Compound, Symmetry, System, Method, Remark, Result, lab value
PtY2BaO5, "P4/mbm, #127", (101) surface plane, r²SCAN, -, surface energy γ 1.34 J/m², -
Pd8P, "Cmmm, #65", (010) surface plane, r²SCAN, -, vacuum work function 5.28 eV, -
β-HgCu2I4, -, -, HSE, -, "computed smallest direct band-gap energy E_g,dir 1.78 eV", "HgCu2I4 (I-42m): band gap 1.96 eV (film, optical measurement)"
InP with 5.5×10¹⁶ cm⁻³ Cd at +0.22% strain, -, -, effective-mass theory with HSE06 parameters and dopant level, -, E_bind 44.1 meV; RMS radius 2.44 nm, -
Ga2NiCe, "Cmcm, #63", -, r²SCAN, -, formation energy -0.61 eV/atom, -
"solid solution of 30 mol% GaAs in GaP, Be-doped at a level of 10^19.6 cm⁻³, grown under hydrogen (10^−1 bar, 900 °C, anion share 0.75) and thermally annealed at 550 °C", -, -, HSE (33% exact exchange) defect energies in mass action, -, log10 hole carrier concentration (cm-3) 19.56; base-10 logarithm of the compensating charge per cubic centimeter 18.37; dopant supersaturation 0.302 eV, -
Ba3PN, "P63/mmc, #194", (11-21) surface plane, r2SCAN+rVV10, may be polar, surface energy γ 0.73 J/m², -
Pb2OF2, P42/nmc, -, r²SCAN, -, density ρ 8.08 g/cc; energy relative to competing phases -12 meV atom⁻¹; cohesive energy 4.09 eV/atom, "density 8.16 g/cm³ (single crystal, measured density)"
Tl2NaF4, "C2/m, #12", (100) surface plane, r2SCAN+rVV10, -, surface energy γ 0.34 J/m², -
ordered AuI0.5Cl0.5, "Cmme, #67", -, HSE, -, "computed smallest direct band-gap energy E_g,dir 2.33 eV", -
KZnP, P-6m2, -, r²SCAN, -, formation energy -0.58 eV/atom, -
layered RhLiO2, -, -, DD-r2SCANH with spin-orbit coupling, -, DD-r2SCANH minimum direct gap minus fundamental gap 0.03 eV, -